DFT-PBEsol run on AlSb, under 3 GPa finished: atomic volume = 27.7 Å^3/atom [experiment: AlSb (F-43m) at ambient pressure: volume = 28.86 Å³/atom (diffraction)]
DFT-PBEsol run on EuH2 [#62] finished: atomic volume = 12.4 Å^3/atom [experiment: volume = 14.20 Å³/atom (diffraction)]
PET-OMat-S (machine-learned potential) run on CdInGaSe4 [I-4], -3% biaxial strain in the (110) plane finished: atomic volume = 27.3 Å^3/atom
PBE+U run on Ru12GdC6 [#166] finished: atomic volume = 12.2 Å^3/atom
Stillinger-Weber (force field) run on ZnHgCdS3 [#156] finished: atomic volume = 23.1 Å^3/atom
DFT (r2SCAN) run on IrRu2MoO8 [#44], under 10 GPa finished: atomic volume = 10.4 Å^3/atom
optB88-vdW run on Cd6S5Se [#156] finished: atomic volume = 26.7 Å^3/atom
DFT-PBE run on TaBiBa2O6 [#25], (100)-plane biaxial strain: +1.5% finished: atomic volume = 18.7 Å^3/atom
optB86b-vdW run on Mn3Al [I4/mmm], -1% biaxial strain in the (001) plane finished: atomic volume = 12.0 Å^3/atom
DFT-PBE run on Al2In2BN5 [#160] finished: atomic volume = 11.8 Å^3/atom
PBE+D3(BJ) run on B2NSb [Cmm2] finished: atomic volume = 14.9 Å^3/atom
MACE-MPA-0+D3(BJ) (machine-learned potential) run on In3Ga2As5 [Cm] finished: atomic volume = 26.4 Å^3/atom
rev-vdW-DF2 run on ordered W0.5Mo0.5O2 [#8], under 3 GPa finished: atomic volume = 10.9 Å^3/atom
DFT-PBE run on Cu2MgSe2 [#115] finished: atomic volume = 20.3 Å^3/atom
PET-OMat-S (machine-learned potential) run on Mo3W2HfN6 [#164], under 4 GPa finished: atomic volume = 10.3 Å^3/atom
PET-OMat-S (machine-learned potential) run on α-Al2O3 finished: atomic volume = 8.8 Å^3/atom [experiment: volume = 8.50 Å³/atom (diffraction)]